Crystal; Space group; Theory; Result; expt.
CsVO3; Pbcm, No. 57; optB86b-vdW; formation energy from the elements -2.5 eV atom⁻¹; -
beta-SeCl4; -; r2SCAN; average volume per atom 29 Å^3/atom; volume = 27.18 Å³/atom (diffraction)
hexagonal Pd2Si; -; AM05; average volume per atom 14 Å^3/atom; volume = 13.94 Å³/atom (diffraction)
EuCdGeSe4; Ama2, No. 40; r2SCAN0; average volume per atom 28 Å^3/atom; -